First-principles data

We ran DFT-PBE on orthorhombic TiNiSi in Pnma (-2% biaxial strain in the (001) plane) and found that its unit-cell edge length a is 6.036 angstrom, its cell parameter along the b axis is 3.590 angstrom, its c-axis length is 7.131 angstrom, its crystallographic density Dx is 5.788 g/cc, its mean nearest-neighbour distance is 2.380 angstrom and its distance from nickel to the closest atom in its first coordination shell is 2.296 angstrom. As measured, TiNiSi (Pnma) has a = 6.139 Å (powder, Guinier X-ray diffraction, on the paper's own axes).
When ordered NaTa0.5Nb0.5Se3 in Fm-3m, No. 225 (at 4 GPa) is calculated with DFT-r2SCAN, the unit-cell edge length a is 9.964 angstrom, the crystallographic density Dx is 5.329 g/cc, the mean nearest-neighbour distance is 2.694 angstrom and the average of the 12 shortest interatomic distances from the Na site is 3.523 angstrom.
When bismuth oxide (BiO2) in P42/mnm, No. 136 is calculated with DFT-r2SCAN, the unit-cell edge length a is 5.111 angstrom, the c-axis length is 3.540 angstrom, the crystallographic density Dx is 8.656 g/cc, the mean nearest-neighbour distance is 2.223 angstrom, the distance from bismuth to the closest atom in its first coordination shell is 2.223 angstrom and the maximum first-shell Bi–neighbour separation r_max is 2.251 angstrom.
When zirconium niobium carbide (ZrNb3C4) in R-3m, No. 166 (-1.5% biaxial strain in the (0001) plane) is calculated with DFT-PBE, the unit-cell edge length a is 3.158 angstrom, the c-axis length is 31.75 angstrom, the crystallographic density Dx is 7.591 g/cc, the mean nearest-neighbour distance is 2.243 angstrom, the distance from niobium to the closest atom in its first coordination shell is 2.232 angstrom and the maximum first-shell Nb–neighbour separation r_max is 2.237 angstrom.
When ordered W0.5Mo0.5 in Cmmm, No. 65 (-4.5% biaxial strain in the (001) plane) is calculated with DFT-PBEsol, the unit-cell edge length a is 2.997 angstrom, the cell parameter along the b axis is 4.245 angstrom, the c-axis length is 4.628 angstrom, the crystallographic density Dx is 15.78 g/cc, the mean nearest-neighbour distance is 2.598 angstrom and the distance from molybdenum to the closest atom in its first coordination shell is 2.598 angstrom.
We ran DFT (LDA) on GeSi2N4 in R3m, No. 160 (+3.6% biaxial strain in the (11-20) plane) and found that its unit-cell edge length a is 5.687 angstrom, its c-axis length is 14.16 angstrom, its crystallographic density Dx is 4.755 g/cc, its mean nearest-neighbour distance is 1.867 angstrom, its distance from nitrogen to the closest atom in its first coordination shell is 1.799 angstrom and its maximum first-shell N–neighbour separation r_max is 2.012 angstrom.
We ran DFT-PBEsol on ZrPt3Si3Ge in Pm, No. 6 (at 4 GPa) and found that its unit-cell edge length a is 5.599 angstrom, its cell parameter along the b axis is 3.811 angstrom, its c-axis length is 5.869 angstrom, its crystallographic density Dx is 11.26 g/cc, its mean nearest-neighbour distance is 2.471 angstrom and its distance from germanium to the closest atom in its first coordination shell is 2.451 angstrom.
When yttrium chloride (YCl3) in P63/m, No. 176 (-2.4% uniaxial strain along [0001]) is calculated with DFT-r2SCAN, the unit-cell edge length a is 7.651 angstrom, the c-axis length is 3.861 angstrom, the crystallographic density Dx is 3.313 g/cc, the mean nearest-neighbour distance is 2.738 angstrom, the distance from yttrium to the closest atom in its first coordination shell is 2.738 angstrom and the maximum first-shell Y–neighbour separation r_max is 3.087 angstrom. In the lab, unstrained YCl3 (monoclinic, C2/m) shows a density of 2.61 g/cm³ (298 K, X-ray density).
When intermetallic Gd2Au2GaBi in P-6m2, No. 187 is calculated with DFT-PBEsol, the unit-cell edge length a is 4.666 angstrom, the c-axis length is 7.251 angstrom, the crystallographic density Dx is 11.99 g/cc and the mean nearest-neighbour distance is 2.852 angstrom.
We ran DFT-PBE on Cu2AlGaO4 in P-3m1 (-2% biaxial strain in the (0001) plane) and found that its unit-cell edge length a is 2.889 angstrom, its c-axis length is 11.58 angstrom, its crystallographic density Dx is 5.709 g/cc, its mean nearest-neighbour distance is 1.896 angstrom, its distance from aluminum to the closest atom in its first coordination shell is 1.929 angstrom and its maximum first-shell Al–neighbour separation r_max is 1.929 angstrom.
We ran DFT-PBEsol on a two-dimensional crystal of BiSb5Se3Te6 (-1.5% uniaxial strain along a shortest lattice vector) and found that its unit-cell edge length a is 4.112 angstrom, its cell parameter along the b axis is 21.81 angstrom, its mean nearest-neighbour distance is 2.965 angstrom, its separation of the outermost nuclei along the surface normal is 7.150 angstrom, its distance from selenium to the closest atom in its first coordination shell is 2.979 angstrom and its maximum first-shell Se–neighbour separation r_max is 3.037 angstrom.
We ran PBE+U on vanadium silver oxide (V2Ag5O6) in P-31m, No. 162 and found that its unit-cell edge length a is 5.494 angstrom and its c-axis length is 6.563 angstrom.
When tin oxide (Sn6O) in P-31c, No. 163 is calculated with rev-vdW-DF2, the unit-cell edge length a is 5.959 angstrom, the c-axis length is 10.94 angstrom, the crystallographic density Dx is 7.191 g/cc and the mean nearest-neighbour distance is 2.511 angstrom.
We ran PBE+D3(BJ) on AlBNP in P-6m2 (-0.8% biaxial strain in the (0001) plane) and found that its unit-cell edge length a is 3.135 angstrom, its c-axis length is 6.490 angstrom, its crystallographic density Dx is 2.487 g/cc, its mean nearest-neighbour distance is 1.810 angstrom, its distance from phosphorus to the closest atom in its first coordination shell is 1.810 angstrom and its maximum first-shell P–neighbour separation r_max is 1.810 angstrom.
When ordered Ga0.75Al0.25N in Amm2, No. 38 is calculated with DFT-PBEsol, the unit-cell edge length a is 3.160 angstrom, the cell parameter along the b axis is 6.319 angstrom, the c-axis length is 8.927 angstrom, the crystallographic density Dx is 5.444 g/cc and the mean nearest-neighbour distance is 1.918 angstrom.
We ran DFT-r2SCAN on hessite (Ag2Te) (+1.6% biaxial strain in the (010) plane) and found that its unit-cell edge length a is 8.123 angstrom, its cell parameter along the b axis is 4.420 angstrom, its c-axis length is 9.197 angstrom, its crystallographic density Dx is 8.132 g/cc, its mean nearest-neighbour distance is 2.900 angstrom and its distance from tellurium to the closest atom in its first coordination shell is 2.904 angstrom. When Ag2Te (monoclinic beta phase, P21/c) is measured, a = 8.162, b = 4.467, c = 8.973 Å (P21/c setting, on the paper's own axes). When unstrained Ag2Te (hessite, monoclinic, P21/c) is measured, the density is 8.4 g/cm³ (specific gravity of mineral).
When YSc2InN4 in I4/mmm is calculated with DFT-PBE, the unit-cell edge length a is 4.687 angstrom, the c-axis length is 9.297 angstrom, the crystallographic density Dx is 5.686 g/cc, the mean nearest-neighbour distance is 2.324 angstrom, the distance from yttrium to the closest atom in its first coordination shell is 2.324 angstrom and the maximum first-shell Y–neighbour separation r_max is 2.343 angstrom.
We ran DFT-PBE on intermetallic NiCu2Al in Cmmm, No. 65 and found that its unit-cell edge length a is 5.084 angstrom, its cell parameter along the b axis is 7.131 angstrom, its c-axis length is 2.716 angstrom, its crystallographic density Dx is 7.176 g/cc, its mean nearest-neighbour distance is 2.542 angstrom and its distance from aluminum to the closest atom in its first coordination shell is 2.542 angstrom.
When NaAsTe2 in P4/mbm, No. 127 is calculated with DFT-PBEsol, the unit-cell edge length a is 7.619 angstrom, the c-axis length is 3.655 angstrom, the crystallographic density Dx is 5.528 g/cc, the mean nearest-neighbour distance is 2.917 angstrom, the distance from arsenic to the closest atom in its first coordination shell is 2.787 angstrom and the maximum first-shell As–neighbour separation r_max is 2.787 angstrom.
When Sn5S2Se3 in R-3m (-1% uniaxial strain along [100]) is calculated with DFT-PBE, the unit-cell edge length a is 4.197 angstrom, the c-axis length is 51.86 angstrom, the crystallographic density Dx is 5.598 g/cc, the mean nearest-neighbour distance is 2.960 angstrom, the distance from selenium to the closest atom in its first coordination shell is 3.012 angstrom and the maximum first-shell Se–neighbour separation r_max is 3.019 angstrom.
We ran DFT-PBEsol on strontium manganese sulfide (Sr2MnS4) in I4/mmm, No. 139 and found that its unit-cell edge length a is 4.537 angstrom, its c-axis length is 14.76 angstrom, its crystallographic density Dx is 3.918 g/cc, its mean nearest-neighbour distance is 2.484 angstrom, its distance from strontium to the closest atom in its first coordination shell is 2.910 angstrom and its maximum first-shell Sr–neighbour separation r_max is 3.221 angstrom.
We ran DFT-PBEsol on gadolinium titanium germanide (GdTiGe) in I4/mmm, No. 139 and found that its unit-cell edge length a is 4.002 angstrom, its c-axis length is 15.47 angstrom, its crystallographic density Dx is 7.444 g/cc, its mean nearest-neighbour distance is 2.805 angstrom, its distance from gadolinium to the closest atom in its first coordination shell is 2.959 angstrom and its maximum first-shell Gd–neighbour separation r_max is 3.648 angstrom. When it is measured, a = 4.08, c = 15.45 Å (diffraction).
When intermetallic ZrReCo in Amm2, No. 38 is calculated with DFT-PBE, the unit-cell edge length a is 8.384 angstrom, the cell parameter along the b axis is 5.109 angstrom and the c-axis length is 8.811 angstrom.
When HfTa3Si4 in Pmmm (at 10 GPa) is calculated with DFT-PBEsol, the unit-cell edge length a is 3.548 angstrom, the cell parameter along the b axis is 4.534 angstrom, the c-axis length is 7.440 angstrom, the crystallographic density Dx is 11.57 g/cc, the mean nearest-neighbour distance is 2.563 angstrom and the distance from hafnium to the closest atom in its first coordination shell is 2.591 angstrom.